Calculated properties

HSE06 hybrid DFT gives Mg4RhAg (space group P4/mmm) (at 4.5 GPa) an atomic volume of 17.0 Å3/atom.
r²SCAN+D3(BJ) gives ordered SiS1.5Se0.5 (space group P1, triclinic) an atomic volume of 25.3 Å3/atom.
DFT (PBEsol) predicts that Pt2AuAg3 (space group P4/mmm, tetragonal) (at 3 GPa) has an atomic volume of 15.8 Å3/atom.
DFT (PBEsol) gives NiCu2Al4 (space group I4/mmm, tetragonal) an atomic volume of 13.8 Å3/atom.
r2SCAN meta-GGA predicts that Rh2B (space group Pnnm, orthorhombic) has an atomic volume of 11.9 Å3/atom.
r2SCAN meta-GGA predicts that Ba3NiO4 (space group R-3c, rhombohedral) (-1.2% uniaxial deformation along [11-20]) has an atomic volume of 18.4 Å3/atom.
PET-OMAD-S (machine-learned potential) predicts that ordered In0.2Ga0.8P (space group I-4, tetragonal) has an atomic volume of 21.1 Å3/atom.
r2SCAN meta-GGA gives In2Si2S3O3 (space group P1, triclinic) (+1% uniaxial deformation along [001]) an atomic volume of 17.3 Å3/atom.
r2SCAN meta-GGA predicts that PdAuSb2 (space group P-3m1, trigonal) has an atomic volume of 22.2 Å3/atom.
DFT (PBEsol) gives Ta2Nb2Mn (space group Fmmm, orthorhombic) (remark: doubtful: it relaxed to a cell whose proportions differ from the given one's by over 8%) an atomic volume of 16.0 Å3/atom.
r²SCAN+SOC gives Ag2CdSiTe4 (space group I-42m, tetragonal) an atomic volume of 31.6 Å3/atom.
In the lab, IrSn2 (Fm-3m) shows a volume of 21.22 Å³/atom (diffraction). r²SCAN+rVV10 gives IrSn2 (space group Fm-3m) an atomic volume of 21.3 Å3/atom.
DFT (PBEsol) gives ordered Al0.5Ga0.5P (space group P-4m2, tetragonal) (superlattice with 1/1 periodicity) an atomic volume of 20.3 Å3/atom.
optB86b-vdW predicts that Hf3CP2 (space group Immm, orthorhombic) has an atomic volume of 16.0 Å3/atom.
DFT (PBEsol) gives Ir3PtRh4 (space group R-3m, rhombohedral) an atomic volume of 13.9 Å3/atom.
In experiments on PtGe (Pnma), the volume is 16.14 Å³/atom (diffraction). MACE-MPA-0 (machine-learned potential) gives PtGe (space group P4/nmm, tetragonal) an atomic volume of 16.2 Å3/atom.